DFT results

RS-DDH run on rubidium hexafluoridobromate(V) (space group R-3m), lattice fixed to that of CsBrF6 finished: theoretical direct band gap = 7.362 eV
DFT-PBEsol run on CoCu (space group P-6m2), under an applied pressure of 2 GPa finished: mass density = 9.431 g/cm3, average nearest-neighbour interatomic distance = 2.447 angstrom, min. NN distance for Cu = 2.447 angstrom
HISS run on cubic perovskite potassium manganese trichloride, (111)-plane biaxial strain: -3% finished: V/N = 24.6 Å³ per atom
rVV10 run on NiTa2Cl12 (space group P-1) finished: K_0 = 24 GPa
DFT-r2SCAN run on In5AlP4As2 (space group P3m1), (11-20)-plane biaxial strain: +2% finished: theoretical E_gap = 0.42 eV
DFT-r2SCAN run on YScTi2V2Ir4 (space group C222), (001)-plane biaxial strain: -1.5% finished: theoretical E_gap = 0.00 eV
DFT-PBEsol run on Li2CaMgI6 (space group R3) finished: lowest Γ-point phonon frequency excluding acoustic modes (imaginary reported as negative) = 43.93 cm^-1
PET-OMat-S (machine-learned potential) run on MgHg2Zn3Te6 (space group Pmm2) (remark: without LO-TO splitting) finished: highest Γ-point phonon frequency = 272 cm^-1
DFT-PBEsol run on Ba5Zn6 (space group P-6m2) (remark: without LO-TO splitting) finished: highest Γ-point phonon frequency = 182 cm^-1
DFT-r2SCAN run on FeAu4Cu3 (space group Pmmm) finished: average DOS within approximately ±0.2 eV of the Fermi level = 0.348 states/eV per atom, electron spin polarization in an energy window around E_F = -29.57 %, largest atomic spin magnetic moment = 3.211 μ_B
PET-MAD-S 1.6 (machine-learned potential) run on Ag5Zn2 (space group P-1) finished: formation energy = -0.02 eV atom⁻¹
DFT-r2SCAN run on Sc2Ir2Al (space group Immm) finished: elastic-constant Debye temperature T_D = 295.4 K
PET-MAD-S 1.6 (machine-learned potential) run on Rb2Se5 (space group C2/m) finished: K_0 = 17 GPa
DFT-HSE06 run on Y6WS12 (space group R-3), -1.6% biaxial strain in the (0001) plane finished: CBM effective mass = 0.75 m_0
MS-PBEl run on In2GaP3 (space group Immm) (remark: doubtful: it includes the strain energy of another functional's geometry) finished: formation energy = 0.09 eV atom⁻¹
r2SCANh run on Hf2Sn3S6Se4 (space group P3m1), under an applied pressure of 2 GPa finished: theoretical direct band gap = 2.026 eV
DFT-r2SCAN run on Bi2InS4I (space group C2/m), +1.5% biaxial strain in the (001) plane finished: theoretical direct band gap = 1.652 eV
optB88-vdW run on KVHFI2 (space group Pmmm) finished: average DOS within approximately ±0.2 eV of the Fermi level = 0.564 states/eV per atom, electron spin polarization in an energy window around E_F = 99.99 %, largest atomic spin magnetic moment = 1.976 μ_B
DFT-r2SCAN run on Mg3HgAu2 (space group P4/mmm), lattice fixed to that of Mg3IrAu2 finished: K_0 = 131 GPa
CHGNet 0.3.0 (machine-learned potential) run on WAs (space group Pnma), +1% biaxial strain in the (001) plane finished: V/N = 16.8 Å³ per atom
DFT (LDA) run on TaCd (space group Cmme) finished: average DOS within approximately ±0.2 eV of the Fermi level = 0.517 states/eV per atom, mean Fermi speed = 4.957 10⁵ m/s
MACE-MPA-0 (machine-learned potential) run on InGa6N4As3 (space group R3m), -1% biaxial strain in the (0001) plane finished: strain energy = 1.444 meV per atom, average in-plane normal stress (+ tensile, − compressive) = -1.356 GPa
DFT-PBEsol run on LaGaAsBi (space group C2221), at 1 GPa finished: V/N = 25.4 Å³ per atom
DFT-HSE06 run on Cu2CdSnS2Se2 (space group Pc) finished: formation energy = -0.51 eV atom⁻¹
SevenNet-0 (machine-learned potential) run on In2Ga3As2Bi3 (space group Imm2), (001)-plane biaxial strain: -0.75% finished: strain energy = 0.464 meV per atom, average in-plane normal stress (+ tensile, − compressive) = -0.314 GPa
BEEF-vdW run on AlB3NP3 (space group Pm) finished: average DOS within approximately ±0.2 eV of the Fermi level = 0.071 states/eV per atom
SevenNet-0+D3(BJ) (machine-learned potential) run on HfZr2SiO8 (space group Immm) finished: formation energy = -3.18 eV atom⁻¹
DFT-PBEsol run on TaNb3Fe8 (space group R3m), spins ferromagnetic finished: average DOS within approximately ±0.4 eV of the Fermi level = 1.331 states/eV per atom, electron spin polarization in an energy window around E_F = -5.56 %, largest atomic spin magnetic moment = 1.064 μ_B
DFT-PBEsol run on TiMn2Fe5 (space group I4/mmm) (remark: doubtful) finished: net magnetic moment μ = 0.57 μ_B/atom
DFT-HSE06 run on Ruddlesden-Popper Sr2SnO4 (space group I4/mmm), -3% uniaxial strain along [110], other dimensions held finished: theoretical direct band gap = 5.177 eV, strain energy = 9.216 meV per atom, σ (uniaxial, tension positive) = -6.715 GPa; vs lab value: unstrained Sr2SnO4 (Cmce): optical gap 4.6 eV (roughly, at an unstated temperature, by optical absorption)
DFT-PBEsol run on FeRh4AuGa2 (space group P4/mmm) finished: formation energy = -0.32 eV atom⁻¹
vdW-DF3-opt2 run on BaSb4O6 (space group P4/mmm) finished: theoretical E_gap = 0.00 eV